SrCaSi (Pnma): calculated and measured properties

Volume: calculated: PET-OMAD-S (machine-learned potential) 29.19 Å³/atom; AFQMC on the volume (with the RPA's size correction) 30.24 Å³/atom; r²SCAN 30.29 Å³/atom; GGA-PBEsol 29.32 Å³/atom; PET-MAD-S 1.6 (machine-learned potential) 30.24 Å³/atom; HSE 30.4 Å³/atom; PET-OMat-S (machine-learned potential) 30.4 Å³/atom; GGA-PBE 30.44 Å³/atom; PET-OMat-S+D3(BJ) (machine-learned potential) 28.93 Å³/atom; r2SCAN+rVV10 29.94 Å³/atom; optB86b-vdW 29.46 Å³/atom; LAK 30.27 Å³/atom; vdW-DF-cx 29.35 Å³/atom; DFT-LDA 28.09 Å³/atom | measured: 30.63 Å³/atom (diffraction)